1. SnSi₄C₃Ge₂ in #156: RPBE DOS within ~0.2 eV of E_F 0.138 states/eV per atom
2. Ca₄P₂O in #139, (110)-plane biaxial strain: +2.25%, cell clamped out of plane: HSE06@PBE computed electronic band gap 2.25 eV
3. Mo₄MnFeB₄ in #83, +3% biaxial strain parallel to (001): GGA-PBEsol DOS within ~0.2 eV of E_F 0.508 states/eV per atom, spin polarization near the Fermi level -17.44 %, largest single-site spin moment (m_max) 1.990 μB, elastic strain energy 28.12 meV/atom, mean biaxial stress (tension positive) 14.20 GPa
4. TiAl₂ in #225: WC avg. Fermi velocity v_F 4.053 10⁵ m/s
5. V2TaNbO8 in Imm2, -1.6% uniaxial strain along [010]: GGA-PBE DOS within ~0.4 eV of E_F 0.376 states/eV per atom, spin polarization near the Fermi level 93.55 %, largest single-site spin moment (m_max) 1.754 μB, elastic strain energy 3.780 meV/atom, axial stress under uniaxial loading (tensile positive) -6.449 GPa
6. GeC in #156, -1.5% biaxial strain parallel to (0001): LDA orientationally averaged effective hole mass (harmonic average) 0.495 m_e
7. HfTlAlBi₂ in #115, -0.8% biaxial strain parallel to (100): GGA-PBEsol lattice constant c 8.894 Å, crystallographic density D_x 8.993 g/cc, average nearest-neighbor distance ⟨d_NN⟩ 2.976 Å, distance from bismuth to the closest atom in its first coordination shell 2.937 Å, distance from bismuth to the furthest atom in its first coordination sphere 3.144 Å, (100) out-of-plane strain 0.641 %
8. KInP2S7 in C2: GGA-PBEsol volume per atom 24.8 Å³/atom; vs measured: volume 24.74 Å³/atom (diffraction)
9. Cd3Hg3SeTe5 in Cm: revPBE computed electronic band gap 0.00 eV
10. chalcopyrite BeSnAs₂, uniaxial [110] strain of -0.5%: PET-OMAD-S+D3(BJ) (machine-learned potential) (remark: without LO-TO splitting) highest phonon wavenumber at q = 0 (without LO–TO splitting) 563 cm-1
11. ordered In₀.₂Ga₀.₈As₀.₄Sb₀.₆ in #160: GGA-PBEsol a-axis length 4.260 Å, lattice constant c 52.16 Å, crystallographic density D_x 5.524 g/cc, average nearest-neighbor distance ⟨d_NN⟩ 2.549 Å, distance from indium to the closest atom in its first coordination shell 2.623 Å, distance from indium to the furthest atom in its first coordination sphere 2.820 Å
12. Ba₂FeNbO₆ in #123, AFM, alternating (100) planes: r²SCAN (remark: doubtful: it includes the strain energy of another functional's geometry) total energy with respect to the ferromagnetically initialised solution -89.27 meV per Fe atom
13. TiVO4 in P-421m: PET-OMat-S (machine-learned potential) volume per atom 10.5 Å³/atom
14. rutile-type CaBr₂ in #136: GGA-PBE computed E_g (direct) 4.424 eV
15. ordered ZnSn₀.₅Ge₀.₅O₃ in #146, +1.6% biaxial strain parallel to (101̄0): HSE06@PBE computed E_g (direct) 2.988 eV
16. Zr₈N₅ in #115: r2SCAN+rVV10 DOS within ~0.4 eV of E_F 0.469 states/eV per atom